DFT results

CdSiO$_{3}$ (space group R$\bar{3}$)
functional: r²SCAN
average volume per atom: 10.3 Å³ per atom
measured: CdSiO3 (P21/c): volume 12.62 Å³/atom (293 K, diffraction)

BiAuOSe (space group Cmme)
functional: HSE06+D3
average volume per atom: 18.6 Å³ per atom